Within HSE06, K6Ta3Nb3O12(BO3)4 (P-62m) is found to have a theoretical smallest direct band-gap energy Eg,dir of 3.83 eV and a theoretical band gap including spin-orbit coupling of 3.82 eV.
RbHf6(CN2)2F21 (#42) was studied in r2SCANh, where its theoretical smallest direct band-gap energy Eg,dir equals 4.63 eV, its theoretical band gap including spin-orbit coupling equals 4.59 eV, its crystal density equals 4.54 g cm⁻³ and its decomposition energy (negative if stable) equals 50 meV/atom.
As measured, B (amorphous) has a smallest direct gap of 2.08 eV (298 K, onset of direct absorption, tentative assignment, 0.37 um film, optical absorption). As measured, B (β-rhombohedral, R-3m) has a density of 2340 kg/m³. Within HSE06, alpha-B (#166) is found to have a theoretical smallest direct band-gap energy Eg,dir of 2.45 eV, a crystal density of 2.51 g cm⁻³ and a decomposition energy (negative if stable) of 0 meV/atom.
Within HSE06, LaLuTi2O5S2 (I4mm) is found to have a theoretical smallest direct band-gap energy Eg,dir of 1.85 eV and a theoretical band gap including spin-orbit coupling of 1.76 eV.
Ag2SiTe2Se (#36) was studied in HSE06, where its theoretical smallest direct band-gap energy Eg,dir equals 1.45 eV.
SrPrIO6 (P-31c) was studied in r2SCAN0 (remark: 4f levels left out), where its theoretical smallest direct band-gap energy Eg,dir equals 5.88 eV.
Pd3SnO8 (Pmn21) was studied in HSE06, where its theoretical smallest direct band-gap energy Eg,dir equals 1.60 eV.
Within HSE06+D3, (As2)(As4S4) (#115) is found to have a theoretical smallest direct band-gap energy Eg,dir of 2.06 eV, a crystal density of 3.23 g cm⁻³ and a decomposition energy (negative if stable) of 288 meV/atom.
sinoite (Si2ON2) was studied in HSE06, where its theoretical smallest direct band-gap energy Eg,dir equals 6.60 eV.
Within HSE06, Ca2Tm3As3TeS (#8) (remark: 4f levels left out) is found to have a theoretical smallest direct band-gap energy Eg,dir of 1.23 eV.
When ZnSe (F-43m) is measured, the band gap is 2.6 eV (0 K) and the density is 5.263 g/cm³. zincblende ZnSe (#216) was studied in HSE06, where its theoretical smallest direct band-gap energy Eg,dir equals 2.33 eV, its crystal density equals 5.17 g cm⁻³ and its decomposition energy (negative if stable) equals -540 meV/atom.
Within HSE06, NaAlO2 (Pbca) is found to have a theoretical smallest direct band-gap energy Eg,dir of 5.76 eV.
Within r²SCAN, MgTiF6 (R-3) is found to have a theoretical smallest direct band-gap energy Eg,dir of 5.35 eV.
CsKAl2O4 (#61) was studied in HSE06, where its theoretical smallest direct band-gap energy Eg,dir equals 5.93 eV.
Within r2SCANh, Cs2Lu4Ga4Hf4O21 (#143) is found to have a theoretical smallest direct band-gap energy Eg,dir of 4.75 eV, a crystal density of 6.74 g cm⁻³ and a decomposition energy (negative if stable) of 120 meV/atom.
AgAuSiSe3 (#9) was studied in r²SCAN, where its theoretical smallest direct band-gap energy Eg,dir equals 2.15 eV.
Experiment gives SnS2 (CdI2 type (C6), P-3m1) a smallest direct gap of 2.88 eV (direct transition, optical absorption). Experiment gives SnS2 (P-3m1) a band gap of 2.28 eV (single crystal, XPS and inverse photoemission) and a density of 4.5 g/cm³ (288 to 298 K). SnS2 (Fd-3m) was studied in HSE06, where its theoretical smallest direct band-gap energy Eg,dir equals 2.27 eV, its theoretical band gap including spin-orbit coupling equals 2.15 eV, its crystal density equals 4.29 g cm⁻³ and its decomposition energy (negative if stable) equals 10 meV/atom.
SrPtH4 (#140) was studied in r2SCAN+rVV10, where its theoretical smallest direct band-gap energy Eg,dir equals 3.12 eV.
Experimentally, AgInS2 (Pna21) has a band gap of 1.96 eV (orthorhombic, single crystal). Within HSE06, AgInS2 (#33) is found to have a theoretical smallest direct band-gap energy Eg,dir of 1.61 eV.
Within HSE06, CsInO2 (#61) is found to have a theoretical smallest direct band-gap energy Eg,dir of 3.50 eV.
NaAlF4 (#63) was studied in HSE06, where its theoretical smallest direct band-gap energy Eg,dir equals 9.27 eV.
Within HSE06, CuGa3P2S2 (#6) is found to have a theoretical smallest direct band-gap energy Eg,dir of 1.11 eV and a theoretical band gap including spin-orbit coupling of 1.11 eV.
Experiment gives SiO2 (P42/mnm) an optical gap of 8.75 eV (single crystal, 290 K, optical absorption threshold). SiO2 (I-43m) was studied in HSE06, where its theoretical smallest direct band-gap energy Eg,dir equals 7.66 eV.
When CuGaTeSe (I-42d) is measured, the band gap is 1.5 eV (film, optical transmittance and reflectance). Within HSE06, CuGaTeSe (Pmm2) is found to have a theoretical smallest direct band-gap energy Eg,dir of 0.54 eV.
Within HSE06, ZnAl4P4S (#160) is found to have a theoretical smallest direct band-gap energy Eg,dir of 2.23 eV and a crystal density of 2.67 g cm⁻³.
Within HSE06, Be2GeSiN4 (C2221) is found to have a theoretical smallest direct band-gap energy Eg,dir of 5.86 eV and a theoretical band gap including spin-orbit coupling of 5.86 eV.
Within HSE06, HgNb2O6 (#60) is found to have a theoretical smallest direct band-gap energy Eg,dir of 4.31 eV and a theoretical band gap including spin-orbit coupling of 4.26 eV.
2H-WTe2 (#194) was studied in HSE06, where its theoretical smallest direct band-gap energy Eg,dir equals 1.36 eV.
Ca2Ga2O5 (Ima2) was studied in HSE06, where its theoretical smallest direct band-gap energy Eg,dir equals 4.03 eV, its crystal density equals 4.57 g cm⁻³ and its decomposition energy (negative if stable) equals 24 meV/atom.
Within HSE06, Cu3TaTe2Se2 (Cmm2) is found to have a theoretical smallest direct band-gap energy Eg,dir of 2.56 eV, a crystal density of 6.37 g cm⁻³ and a decomposition energy (negative if stable) of 1 meV/atom.
Cu3TiO4 (#12) was studied in r2SCAN+U, where its theoretical smallest direct band-gap energy Eg,dir equals 1.48 eV.
Within HSE06, MgCo2O4 (#91) is found to have a theoretical smallest direct band-gap energy Eg,dir of 2.68 eV.